rVV10 run on carbon dioxide phase III, 6 GPa finished: volume = 10.8 Å³/atom; vs experiment: CO2 (Pa-3) at ambient pressure: volume = 14.82 Å³/atom (150 K, diffraction)